* beta-Mn-type Mo3Al2C, Fe-on-Mo substitution, 1/12 substitution: WC density of states within about 0.4 eV of the Fermi level 0.653 states/eV per atom, spin polarisation near the Fermi level -4.95 %, net spin moment of the cell 2.533 μB, largest spin moment on one atom 2.068 μB
* MgLa2SiO6 (R-3, #148), Cu-on-Mg substitution, 1/7 substitution: MS1 net spin moment of the cell 1 μB, largest spin moment on one atom 0.699 μB
* LaPdAuSn2(010) slab (P21/m, #11), 4.6 Å thin film: HSE06 work function 4.25 eV
* Y6Al2N (Fm-3m, #225), neutral N vacancy, pure-element reservoirs, 36-atom supercell: PET-OMat-S (machine-learned potential) formation energy 3.87 eV
* Hf2PdGe2 (P4/mbm, #127), In-on-Ge substitution, 1/12 substitution: PET-OMat-S (machine-learned potential) substitution energy 1.32 eV
* MgTiNi2Bi2 (I-42d): HSE06 calculated band gap 0.45 eV
* cubic SrRuO3: HISS volume 11.9 Å³/atom [experimental value: SrRuO3 (Pnma): volume = 12.08 Å³/atom (diffraction)]
* Ti2Pt3Zn2 (R-3m, #166): r²SCAN+SOC calculated band gap 0.00 eV
* Ge5Si(010) slab (P21/m, #11), 4.0 Å thick hydrogen-passivated film: HISS calculated band gap 3.02 eV
* La3Cu3Al (P21/m, #11), neutral La vacancy (15-fold site), 28 atoms/cell: r2SCAN density of states within about 0.4 eV of the Fermi level 0.842 states/eV per atom
* MgPtTe (F-43m, #216), neutral Mg on the Pt site, 24 atoms/cell: HSE06 density of states within about 0.4 eV of the Fermi level 0.243 states/eV per atom
* MgBePb2P4 (I-4): r²SCAN+rVV10 calculated band gap 0.52 eV
* BaCaO2(010) slab (Pnma, #62), 9.2 Å thin film: HSEsol electron affinity 0.83 eV
* NbNi2 (Cmcm, #63): HSE06 (remark: doubtful: it includes the strain energy of another functional's geometry) formation energy -0.22 eV/atom
* MgLaIrGe2(100) slab (I-4m2, #119), 8.3 Å thin film: HSE06 calculated band gap 0.00 eV
* Sb4O7 (P-1, #2): TPSS (remark: doubtful: it includes the strain energy of another functional's geometry) formation energy -1.39 eV/atom
* La5SnGe2 (Fmmm, #69), neutral Ge vacancy, 32 atoms/cell: r2SCAN mean outward shift of the defect site's first shell of neighbours 0.034 Å, largest shift of a host atom 0.143 Å
* WAl5 (P6322): vdW-DF-C09 density of states within about 0.4 eV of the Fermi level 0.186 states/eV per atom
* enargite-type Cu3SbS4, Fe-on-Cu substitution (site 1 of 2), 1/12 substitution: r2SCAN lattice constant a 7.555 Å, lattice constant b 6.530 Å, lattice constant c 6.331 Å, mean distance from the doped site to its 4 nearest neighbours 2.279 Å, change in volume per atom 0.876 %
* La7YHf6 (Amm2, #38): r2SCAN calculated band gap 0.00 eV
* Ca3Pt4Si2 (C2/m, #12), Ga-on-Si substitution, 1/6 substitution: HSE06 density of states within about 0.4 eV of the Fermi level 0.381 states/eV per atom
* Mn3Rh2Se8 (C2/m), Fe substituting for Mn (site 1 of 2), 1 in 6: PET-OMat-S (machine-learned potential) (remark: not the ground state) substitution energy 0.91 eV
* V8Co(110) slab (I4/mmm, #139), 18.5 Å thin film: HSE06 (remark: doubtful: it includes the strain energy of another functional's geometry) surface energy 3.00 J/m2
* TlMnAlF6 (P312), neutral Al interstitial, 27-atom cell, from the pure elements: vdW-DF2 (remark: doubtful: it includes the strain energy of another functional's geometry) formation energy 0.90 eV
* MgYCu2(110) slab (Fm-3m, #225), 9.3 Å thin film: r²SCAN+D3(BJ)+SOC work function 3.12 eV
* MgRuAs (P-62m), (10-10) surface, 5.8 Å film: rMS-RPBEl work function 4.03 eV
* YB6 (Pm-3m, #221), Ga-on-B substitution, 1/24 substitution: r2SCAN mean distance from the doped site to its 5 nearest neighbours 2.003 Å, change in volume per atom 6.331 %
* CoAu2Zn5 (I4/mmm, #139): HSE06 (remark: doubtful: it includes the strain energy of another functional's geometry) formation energy -0.03 eV/atom
* Cr3Mo3Ge2 (R32, #155): r2SCAN (remark: doubtful) energy of mixing from Cr3Ge and Mo3Ge in the Pm-3n structure 44.72 meV/atom
* Sc2Se3, Cd-on-Sc substitution in a sheet, 1/14 substitution: r²SCAN+rVV10 (remark: doubtful) work function 6.78 eV
* YGaSe2(11-20) slab (R-3m, #166), 10.1 Å thin film: r2SCAN surface energy 0.70 J/m2
* Ta2Co12AlGa (I4/mmm): SevenNet-0 (machine-learned potential) shear modulus (Hill average) 64.14 GPa, Young's modulus (Hill average) 174.1 GPa, highest zone-centre vibration of the computed cell 335.1 cm⁻¹, energy of mixing from TaCo6Ga and TaCo6Al in the P4/mmm structure -3.121 meV/atom, Poisson's ratio (Hill average) 0.357, longitudinal speed of sound in a polycrystal 5.292 km/s